Calculated properties

crystal, symmetry, system, functional, calculated largest E_g near the Fermi energy [eV], calculated highest occupied to lowest unoccupied eigenvalue gap [eV], lab value
rhombohedral YBiO₃, "R3c, no. 161", -, PBE0, 5.161, 5.161, "YBiO3 (defective fluorite-type cubic, Fm-3m): smallest direct gap 3.6 eV (film, spectroscopic ellipsometry and optical transmission)"
Pb6S4SeTe, Cm, "Br substituting for S (site 4 of 4), 1 in 12", HSE, 1.089, 0.000, -